[DFT-PBEsol] LiZnPS4 in I-4, (100) surface, 14.3 Å film: calculated smallest direct gap = 2.685 eV
[HSE06@PBE] CdI2-type HfSe2, 2D slab, thickness of 2 layers: calculated smallest direct gap = 2.366 eV; vs lab value: bulk HfSe2 (1T, P-3m1): smallest direct gap = 2.02 eV (reflectivity)
[PBE0@PBE] β-GaSe: calculated smallest direct gap = 2.299 eV; vs lab value: smallest direct gap = 1.97 eV (powder, diffuse reflectance)
[optB88-vdW] tantalum oxide (Ta2O5) in Cmmm, orthorhombic: calculated smallest direct gap = 2.740 eV; vs lab value: Ta2O5 (Amm2): band gap = 4.0 eV (powder, diffuse reflectance)
[DFT (r2SCAN)] scandium gallium aluminum nitride (ScGaAlN3) in Imm2, orthorhombic: calculated smallest direct gap = 2.580 eV
[DFT-PBEsol] Sb4Te5Se in Cm, (010) surface, 4.2 Å film: calculated smallest direct gap = 1.253 eV
[PBE0@PBE] (100) TeSe5 surface in C2, monoclinic, d_slab = 21.0 Å: calculated smallest direct gap = 1.597 eV
[DFT (r2SCAN)] AlAs, (110) film, about 8 Å thick, with P for the outermost As: calculated smallest direct gap = 1.986 eV
[HSE06@PBE] (10-10) wurtzite GaAs surface in P6_3mc, hexagonal, d_slab = 6.9 Å: calculated smallest direct gap = 1.770 eV; vs lab value: bulk GaAs (zincblende, F-43m): band gap = 1.43 eV
[DFT (LDA)] WSSe in R3m, rhombohedral, 2D slab, thickness of 2 layers: calculated smallest direct gap = 1.108 eV; vs lab value: WSSe (alloy, P63/mmc): optical gap = 1.77 eV (1 layer, micro-photoluminescence peak)
[DFT-PBE] (010) monoclinic NaOH surface in P2_1/m, monoclinic, d_slab = 5.1 Å: calculated smallest direct gap = 2.437 eV
[HSE06@PBE] (10-10) Na2LiGa3S3Se3 surface in P31m, trigonal, d_slab = 16.7 Å (remark: doubtful: the cells may differ in a second way, such as a distortion that only some of them made, so their differences needn't come from the stated change): calculated smallest direct gap = 2.879 eV
[DFT-PBEsol] titanium oxide (TiO2) in P3_221, trigonal, (10-11) surface plane, d_slab = 7.8 Å: calculated smallest direct gap = 3.591 eV; vs lab value: bulk TiO2 (anatase, I41/amd): smallest direct gap = 3.5 eV
[DFT-PBE] cubic Na3SbSe4 in I-43m: calculated smallest direct gap = 0.955 eV
[DFT (LDA)] Sb4Se3Te3 in C2/m, (010) surface, 4.1 Å film: calculated smallest direct gap = 1.003 eV
[DFT (r2SCAN)] scandium aluminum nitride (Sc3AlN4) in I4/mmm, tetragonal: calculated smallest direct gap = 0.750 eV